First-principles data

* table salt: HSE06@PBE computed smallest valence-to-conduction band gap at the same k-point 6.484 eV [lab value: band gap = 9.0 eV]
* wurtzite boron monophosphide, at 1.5 GPa: r2SCAN+rVV10 computed smallest valence-to-conduction band gap at the same k-point 2.932 eV [lab value: BP (F-43m): smallest direct gap = 4.25 eV (film, photo- and electroreflectance)]